First-principles data

formula & space group & system & experimental value & method & remark & result \\
\hline
KLiTa2O6 & R3m & - & - & DFT-PBE & - & mean electronic relative permittivity 4.853; long-wavelength refractive index (mean over directions) 2.203; birefringence (extraordinary less ordinary index) -0.064 \\
Cu$_3$TeS$_3$Cl & R3m, #160 & +3% biaxial strain in (0001), no Poisson relaxation & - & DFT-PBEsol & doubtful & mean electronic relative permittivity 11.24; long-wavelength refractive index (mean over directions) 3.353 \\
CdK$_4$P$_2$ & R$\bar{3}$m, #166 & uniaxial strain ε = +0.8% along [11$\bar{2}$0] & - & DFT-r2SCAN & doubtful & mean electronic relative permittivity 4.459; long-wavelength refractive index (mean over directions) 2.112 \\
Ga$_3$InSe$_2$S$_2$ & P3m1, #156 & pressure: 3 GPa & - & PBE+D3(BJ) & doubtful & mean electronic relative permittivity 7.966; long-wavelength refractive index (mean over directions) 2.822 \\
rock-salt CaS & Fm$\bar{3}$m, #225 & - & - & DFT-r2SCAN & - & mean electronic relative permittivity 4.585; long-wavelength refractive index (mean over directions) 2.141; birefringence (extraordinary less ordinary index) 0.000 \\
t-HfO$_2$ & - & - & HfO2 (phase not stated): electronic permittivity 4 (from refractive index squared), refractive index 2.08 (at 600 nm, 298 K) & DFT-PBE & - & mean electronic relative permittivity 5.024; long-wavelength refractive index (mean over directions) 2.241 \\
K2CO3 & P63/mmc & - & K2CO3 (monoclinic): refractive index 1.426 (at 589 nm, lower of two listed indices) & DFT-PBEsol & - & mean electronic relative permittivity 2.283; long-wavelength refractive index (mean over directions) 1.511; birefringence (extraordinary less ordinary index) -0.141 \\
GaBAs$_2$ & P$\bar{4}$m2, #115 & - & - & DFT-PBE & doubtful & mean electronic relative permittivity 13.60 \\
PbSi5N8 & R-3m & - & - & DFT-PBEsol & doubtful & mean electronic relative permittivity 6.320; long-wavelength refractive index (mean over directions) 2.514 \\
GaIn$_2$ScO$_6$ & R3, #146 & - & - & DFT (LDA) & - & mean electronic relative permittivity 4.741; long-wavelength refractive index (mean over directions) 2.177; birefringence (extraordinary less ordinary index) -0.060 \\
Ga$_3$InS$_4$ & P3m1, #156 & - & - & PBE+D3(BJ) & doubtful & mean electronic relative permittivity 6.795; long-wavelength refractive index (mean over directions) 2.607 \\
BaSe$_3$ & P$\bar{4}$2$_1$m, #113 & uniaxial strain ε = -1.5% along [100] & - & DFT-PBEsol & doubtful & mean electronic relative permittivity 9.560; long-wavelength refractive index (mean over directions) 3.092 \\
rock-salt AgCl & Fm-3m & - & electronic permittivity 4.04 (NaCl type), refractive index 2.071 (cubic, 293 K) & DFT (LDA) & - & mean electronic relative permittivity 5.859; long-wavelength refractive index (mean over directions) 2.421; birefringence (extraordinary less ordinary index) 0.000 \\
HfRb$_2$F$_6$ & P$\bar{3}$m1, #164 & - & - & DFT-PBE & - & mean electronic relative permittivity 2.119; long-wavelength refractive index (mean over directions) 1.456; birefringence (extraordinary less ordinary index) -0.014; lowest optical phonon at the zone centre (negative if imaginary) -25.42 cm⁻¹ \\
CdCl$_2$ & Fm$\bar{3}$m, #225 & - & CdCl2 (R-3m): refractive index 1.714 (at 589 nm, least principal value) & PBE+D2 & - & mean electronic relative permittivity 4.381; long-wavelength refractive index (mean over directions) 2.093; birefringence (extraordinary less ordinary index) 0.000 \\
MgTe & Fm$\bar{3}$m, #225 & - & - & DFT-PBE & - & mean electronic relative permittivity 8.877 \\
cubic RbPbI3 & Pm-3m & - & RbPbI3 (Pnma): electronic permittivity 4.82 (film, refractive index from interference) & DFT-PBEsol & doubtful & mean electronic relative permittivity 5.691; long-wavelength refractive index (mean over directions) 2.386 \\
Janus SnSSe & P3m1 & +2.4% uniaxial strain along [11-20] & - & PBE+D3(BJ) & doubtful & mean electronic relative permittivity 10.54; long-wavelength refractive index (mean over directions) 3.247 \\
Al2AsSb & P-4m2 & - & - & DFT-PBE & doubtful & mean electronic relative permittivity 11.56; long-wavelength refractive index (mean over directions) 3.400 \\
Al$_3$InO$_6$ & R$\bar{3}$, #148 & - & - & r²SCAN+D3(BJ) & - & mean electronic relative permittivity 3.254; long-wavelength refractive index (mean over directions) 1.804; birefringence (extraordinary less ordinary index) -0.098 \\
zinc-blende AlP & F-43m & - & electronic permittivity 7.5 (300 K), refractive index 3 (zincblende, 298 K) & DFT-PBE & - & mean electronic relative permittivity 8.119; long-wavelength refractive index (mean over directions) 2.849; birefringence (extraordinary less ordinary index) 0.000 \\
rutile GeO2 & P42/mnm & +2.4% biaxial strain in the (001) plane, other dimensions held & unstrained GeO2 (P42/mnm): electronic permittivity 4.4 (along c); unstrained GeO2 (tetragonal, rutile, P42/mnm): refractive index 2.05 & DFT-PBEsol & doubtful & mean electronic relative permittivity 4.635; long-wavelength refractive index (mean over directions) 2.153 \\
CuAu-I AlGaAs$_2$ & - & uniaxial strain ε = -1% along [001] & - & DFT (LDA) & doubtful & mean electronic relative permittivity 11.44 \\
InSc$_3$N$_4$ & Pmmm, #47 & +1.5% shear, axes [100] and [010] & - & DFT-PBE & doubtful & mean electronic relative permittivity 10.47; long-wavelength refractive index (mean over directions) 3.236 \\
Ti$_2$AlCuO$_6$ & R3, #146 & (0001) in-plane biaxial strain of -2.25% & - & DFT-r2SCAN & doubtful & mean electronic relative permittivity 8.674; long-wavelength refractive index (mean over directions) 2.945 \\
B1 CdS & - & - & CdS (P63mc): electronic permittivity 5.26, refractive index 2.5 (average index), size of the birefringence 0.017 (single crystal, at 1400 nm) & DFT-PBE & - & mean electronic relative permittivity 9.139; long-wavelength refractive index (mean over directions) 3.023; birefringence (extraordinary less ordinary index) 0.000 \\
BaMoSe4 & I41/a & - & - & DFT-PBEsol & doubtful & mean electronic relative permittivity 9.648; long-wavelength refractive index (mean over directions) 3.106 \\
rock-salt RbCl & Fm$\bar{3}$m, #225 & - & electronic permittivity 2.18 (square of refractive index), refractive index 1.493 (β, at 589 nm) & PBE+D3 & - & mean electronic relative permittivity 2.356; long-wavelength refractive index (mean over directions) 1.535; birefringence (extraordinary less ordinary index) 0.000 \\
zinc-blende AlAs & F$\bar{4}$3m, #216 & - & electronic permittivity 8.16 (300 K), refractive index 3.178 (zincblende, 300 K) & DFT-PBE & - & mean electronic relative permittivity 9.534; long-wavelength refractive index (mean over directions) 3.088; birefringence (extraordinary less ordinary index) 0.000 \\
SnF$_2$ & P4$_1$2$_1$2, #92 & (110) in-plane biaxial strain of +2% & - & DFT-r2SCAN & - & mean electronic relative permittivity 2.983; long-wavelength refractive index (mean over directions) 1.727 \\
KBr & Pm$\bar{3}$m, #221 & pressure: 8 GPa & KBr (Fm-3m) at ambient pressure: electronic permittivity 2.34, refractive index 1.53 (infrared window) & DFT (LDA) & - & mean electronic relative permittivity 3.498; long-wavelength refractive index (mean over directions) 1.870; birefringence (extraordinary less ordinary index) 0.000 \\
TiCaO$_3$ & P4mm, #99 & - & TiCaO3 (Pnma): electronic permittivity 6 (300 K); TiCaO3 (perovskite, Pnma): refractive index 2.34 (natural mineral); TiCaO3 (perovskite, orthorhombic, Pnma): size of the birefringence 0.002 (single crystal, at 589 nm) & PBE+U & - & mean electronic relative permittivity 5.091; long-wavelength refractive index (mean over directions) 2.256; birefringence (extraordinary less ordinary index) -0.067 \\